| Crystal | Space group | Functional | Volume [Å³ per atom] | experiment |
|---|---|---|---|---|
| PbTi2O6 | Pbcn | r2SCAN meta-GGA | 11.2 | - |
| A-type praseodymium sesquioxide | P-3m1, #164 | r2SCAN+rVV10 | 15.8 | Pr2O3 (P321): volume = 15.40 Å³/atom (diffraction) |
| GaSiTa3 | Pmc2_1, #26 | r2SCAN meta-GGA | 16.0 | - |
| O11SrTi5 | Pnma, #62 | r2SCAN meta-GGA | 12.1 | - |
| Sr2Rh12Bi7 | P-6 | r2SCAN meta-GGA | 19.9 | - |
| Ag2RbTe2 | I4/mmm, #139 | r2SCAN+rVV10 | 29.9 | - |
| EuGeLi2S4 | I-42m, #121 | r2SCAN meta-GGA | 20.6 | - |
| CoSnF6 | R-3 | r2SCAN meta-GGA | 13.3 | volume = 13.65 Å³/atom (diffraction) |
| antiperovskite AlCSc3 | Pm-3m, #221 | r2SCAN meta-GGA | 18.2 | - |
| AgGaTe3Zn | C222_1, #20 | r2SCAN+rVV10 | 29.4 | - |
| ordered Mg0.5Zn0.5SiP2 | I-4, #82 | HSEsol | 19.6 | - |
| Cr2TeO6 | P42/mnm | r2SCAN+U | 10.4 | volume = 10.35 Å³/atom (diffraction) |
| CFe3Ga | Pm-3m, #221 | OFR2 | 10.6 | - |
| KLaO2 | R-3m, #166 | HSEsol | 18.1 | volume = 18.49 Å³/atom (diffraction) |
| Sc2Zn16Ge | R3m | r2SCAN meta-GGA | 15.2 | - |
| Li2SO4 (lithium sulphate) | P2_1/c, #14 | r2SCAN+rVV10 | 11.4 | - |
| PbSe2 (lead diselenide) | I4/mcm, #140 | r2SCAN+rVV10 | 26.8 | - |
| ordered Ba0.5Sr0.5PbO3 | Pmc2_1, #26 | r2SCAN meta-GGA | 15.3 | - |
| Cr2GeO6 | P4_2/mnm, #136 | r2SCAN+U | 9.4 | - |
| Bi3In4Pb | I4/mcm, #140 | r2SCAN+rVV10 | 29.1 | - |
| CaZnSn2As4 | I-4 | r2SCAN+rVV10 | 28.2 | - |
| AgCu2NbSe4 | P-42m, #111 | r2SCAN+rVV10 | 24.1 | - |
| CaO6Pb2Ru | R-3, #148 | r2SCAN meta-GGA | 13.8 | - |
| FeSi2Ti2 | C2/m, #12 | r2SCAN+rVV10 | 13.9 | - |